- rhombohedral K2TaNbO6 (space group R3): HSE (remark: doubtful: it includes the strain energy of another functional's geometry) KNbO3–KTaO3 mixing energy (R-3 endmembers as reference) 1.340 meV/atom
- rhombohedral BaLa2HfO6 (space group R3): r²SCAN calculated minimum vertical band gap 4.708 eV
- monoclinic MgSnPAs (space group Cc): PET-OMat-S (machine-learned potential) volume per atom 27.0 A^3/atom
- trigonal Mo2SSe2Te (space group P3m1), same cell size and shape as Sn2SSe2Te: r²SCAN+rVV10 average nearest-neighbor distance ⟨dNN⟩ 2.604 angstrom, ⟨dNN⟩ (Mo site, 6-fold coordination) 2.643 angstrom
- rhombohedral RbGeP (space group R3m): WC volume per atom 26.3 A^3/atom
- Zn3S2Te (space group I-4m2): MS2 calculated bandgap energy 1.43 eV
- Ag2NaNbSe4 (space group I-42m), on the lattice of K2NaNbSe4: HSE calculated minimum vertical band gap 1.511 eV
- cubic MgHfPtZn (space group F-43m), at 5 GPa: HSE (remark: without LO-TO splitting) maximum zone-center phonon frequency (no LO-TO splitting) 285 1/cm
- RuRhInSn (space group F-43m): HISS lowest zone-center optical phonon frequency (negative if imaginary) 167.6 1/cm
- delafossite AgAlO2 (space group R-3m), at 12 GPa: r²SCAN (remark: without LO-TO splitting) maximum zone-center phonon frequency (no LO-TO splitting) 766 1/cm [experiment: AgAlO2 (3-layer polytype, R-3m) at ambient pressure: highest zone-centre phonon = 711 cm⁻¹ (powder, Raman)]
- orthorhombic InS (space group Pnnm), +1% biaxial strain in (100), no Poisson relaxation: GGA-PBEsol calculated minimum vertical band gap 1.459 eV [experiment: unstrained InS (orthorhombic, Pnnm): smallest direct gap = 2.58 eV (single crystal, 10 K, optical absorption)]
- orthorhombic MgZr3N (space group Pmmm), biaxially strained by -3.6% in the (100) plane: WC N(E) within ~0.2 eV of EF 0.545 states/eV per atom